Simulation summary

Formula	Symmetry	Case	experiment	Method	Theoretical band gap [eV]
monoclinic ClKO3	P2_1/m, #11	-	band gap = 8.0 eV (reflection and photoemission yield spectra)	DFT-r2SCAN	5.95
AsK3Se11Ta2	Cc, #9	geometry optimized at the r²SCAN+rVV10 level	-	r²SCAN with its own U and V	1.52